Simulation summary

LDA predicts that N₃VZr₂ [No. 139] (remark: not the ground state; doubtful) has an atomic volume of 10.6 Å³ per atom.
GFN1-xTB (tight binding) gives zinc-blende AlAs an atomic volume of 21.7 Å³ per atom. Experimentally, it has a volume of 22.67 Å³/atom (diffraction).
r2SCAN predicts that zinc-blende BeSe [No. 216] (+0.75% uniaxial strain along [111]) has an atomic volume of 17.3 Å³ per atom.
PET-OMAD-S (machine-learned potential) predicts that Mo₂NbTi [No. 225] has an atomic volume of 15.8 Å³ per atom.